Crystal & Space group & Case & Method & Remark & Result & experiment \\
\hline
orthorhombic Y4Ni3Ge & Pmm2 & - & r²SCAN & - & transport spin polarization (negative if minority spins dominate) 0.00 %; smallest unscreened plasma frequency for any polarisation direction 1.70 eV; ωp (maximum over directions) 3.45 eV; ρ0λ 20.4 10⁻¹⁶ Ω m²; minimum ρλ over the transport axes 15.5 10⁻¹⁶ Ω m²; ρλ along the worst axis 51.2 10⁻¹⁶ Ω m² & - \\
orthorhombic RbZnAuS2 & Cmme & - & HSE06 & - & calculated VBM–CBM gap 2.74 eV & - \\
YAgCr2O8 & I-4m2 & temperature: 300 & Boltzmann equation in r2SCAN+U & - & average lattice thermal conductivity at 300 K (r2SCAN+U) 2.14 W/mK; lattice thermal conductivity along the least conductive direction at 300 K (BTE, r2SCAN+U) 2.08 W/mK; ratio of maximum to minimum directional lattice thermal conductivity at 300 K from the Boltzmann transport equation with r2SCAN+U 1.09; average phonon linewidth-to-frequency ratio at 300 K from the Boltzmann transport equation with r2SCAN+U 4.98 %; wave-like tunneling fraction of the lattice thermal conductivity at 300 K from the Boltzmann transport equation with r2SCAN+U 17.99 % & - \\
strontianite (strontium carbonate) & - & - & HSE06 & - & calculated direct band gap 6.50 eV; ρ_calc 3.74 g cm⁻³; energy relative to competing phases -461 meV atom⁻¹ & density 3.7 g/cm³ (strontianite) \\
TlSmTe2 & R-3m & - & r2SCANh & 4f levels left out & calculated direct band gap 2.07 eV; calculated Eg (with SOC) 1.16 eV & - \\
hexagonal V4SiC3 & P63/mmc & (10-11) face & r²SCAN & - & surface energy σ 1.99 J/m^2 & - \\
CsHg2Br4 & P-1 & wavelength: 355, thickness: 2000, diameter: 80, bias: 5, gap: HSE06, bands: semilocal & a photodiode's simulation (drift-diffusion, with HSE06's gap and AMSET on r2SCAN's bands) & - & photodiode cut-off frequency 0.12 GHz; QE at 355 nm 100 %; efficiency-bandwidth product 0.12 GHz; photodiode saturation current density 15.1 A/cm² & - \\
tetragonal SrHgCl4 & I41/a & - & r²SCAN & - & atomic volume 27.7 Å^3/atom & - \\
hexagonal Li2Pd & P6/mmm & - & r2SCAN+rVV10 & - & transport spin polarization (negative if minority spins dominate) 0.00 %; √⟨v_F²⟩ 9.20 10⁵ m/s; smallest unscreened plasma frequency for any polarisation direction 4.67 eV; ρ0λ 12.6 10⁻¹⁶ Ω m²; minimum ρλ over the transport axes 7.2 10⁻¹⁶ Ω m²; ρλ along the worst axis 20.1 10⁻¹⁶ Ω m² & - \\
monoclinic BiFeO & P2/c & - & r2SCAN+rVV10 & - & atomic volume 18.4 Å^3/atom & - \\
trigonal dimolybdenum carbide & P-31m & - & r2SCAN+rVV10 & - & bulk modulus B0 317 GPa & Mo2C (Pbcn): bulk modulus 307 GPa (by high-pressure x-ray diffraction) \\
PaPdGa5 & P4/mmm & - & r²SCAN & - & formation energy -0.48 eV per atom & - \\
hexagonal PuPtP & P63/mmc & - & r²SCAN & - & ρ_calc 13.16 g cm⁻³; energy relative to competing phases -111 meV atom⁻¹; energy of cohesion 5.43 eV per atom; DOS(EF) 0.22 per eV per atom & - \\
Li2PdO3 & C2/m & temperature: 300, grain: 20, mass of: Li, mass: 1.0 & Boltzmann equation in r2SCAN, with Li's mass set to 1 & - & r2SCAN Boltzmann-transport lattice thermal conductivity κ_lat at 300 K, averaged over x, y and z, with the mass of one element artificially changed 16.42 W/mK; largest principal value of the r2SCAN BTE lattice thermal conductivity tensor at 300 K with the mass of one element artificially altered 21.10 W/mK; lowest directional κL at 300 K (r2SCAN, phonon BTE, mass of one element altered) 9.25 W/mK; κ_lat anisotropy ratio (max/min) at 300 K from the r2SCAN phonon BTE with mass substitution on a single element 2.28; orientationally averaged lattice thermal conductivity κl at 300 K with monoisotopic elements and mass substitution on one species (Peierls–Boltzmann equation, r2SCAN) 16.84 W/mK; average phonon linewidth-to-frequency ratio at 300 K from the r2SCAN Boltzmann transport equation with the mass of one element modified 2.60 % & - \\
Sr4V4O11 & Cmmm & - & r²SCAN & - & modulus of rigidity 92 GPa; modulus of elasticity 230 GPa & - \\
orthorhombic Y3InSe6 & Cmc21 & - & r2SCAN with independent particles and HSE06's gap & - & spread in the absorption edge across light polarizations 0.18 eV; ε∞ (IPA) 6.91; theoretical maximum solar cell efficiency for a film 500 nm thick 8.6 %; abs. coeff. (589 nm) 0.00 per μm & - \\